Q: What does HSE06 give for Cs₂LiScBr₆ (P6₃mc, #186)?
A: The theoretical smallest direct gap is 4.43 eV.

Q: What does our DFT code (r²SCAN) give for GaN with 29% AlN, doped with 10^18 cm⁻³ Mg, grown at 900 °C with anion share 1 and 10^0 bar of hydrogen, annealed at 900 °C (remark: hydrogen from H2 or its compound with the anion, whichever gives it the lower chemical potential)?
A: The electronic chemical potential μe at T = 300 K is 0.182 eV.

Q: What does r²SCAN+rVV10 give for copper(I) tetrathiophosphate (P6₃mc, #186)?
A: The mean atomic volume is 16.9 Å^3/atom.
Measurements on Cu3PS4 (Pmn21) find a volume of 17.52 Å³/atom (diffraction).

Task: estimate the r²SCAN result for RhIr₂SnB (P4/mbm, #127).
Answer: ΔHf -0.19 eV per atom

Task: estimate the r²SCAN result for LiOH·H₂O (C2/m, #12).
Answer: ΔHf -1.36 eV per atom
In the lab, it shows a formation enthalpy of -790.5 kJ/mol for LiOH(H2O), or -1.365 eV/atom (298 K).

Task: estimate the PBE result for SrAu2Si2 (I4/mmm).
Answer: crystal density 8.82 g/cm^3, energy above the convex hull of competing phases -21 meV/atom, cohesive energy 3.87 eV per atom and DOS(EF) 0.32 per eV per atom

Q: What does HSE06, with the vacuum from r²SCAN+rVV10 give for the (2-1-12) facet of LaTiSbO₆ (P312, #149) (against: Si)?
A: The HSE06 depth of the valence band maximum below the vacuum level is 8.35 eV and the EA (HSE06) is 3.64 eV.

Task: estimate the r²SCAN+rVV10, for its lowest face result for thorium monotelluride (Pm-3m, #221).
Answer: γs 1.10 J m-2 and work function Φ 2.62 eV

Q: What does PBE give for the V Σ3(112) grain boundary with two C atoms?
A: The EGB is -0.172 J m-2, the average segregation energy is -0.290 eV per solute, the grain-boundary embrittlement energy E_emb is -0.037 eV per solute and the weakest-bound solute segregation energy is -0.256 eV.

Q: What does VASP (PBEsol) give for CdTe, doped with 10^16.65 cm⁻³ Na, grown at 800 °C with anion share 0.2?
A: The log₁₀ of the hole density in cm⁻³ is 15.06, the EA − EV is 0.0498 eV, the base-10 logarithm of the compensating charge per cubic centimeter is 16.66 and the thermodynamic supersaturation is -0.767 eV.

Q: What does r²SCAN give for Na₃WO₄Br (P6₃mc, #186)?
A: The crystal density is 3.56 g/cm^3 and the cohesive energy is 4.84 eV per atom.

Q: What does r²SCAN give for Si: silicon with 3 B and 1 Ga added, and 3 Si removed, in charge state −1, structure ed2cf4?
A: The energy referenced to the starting point is -1.07 eV.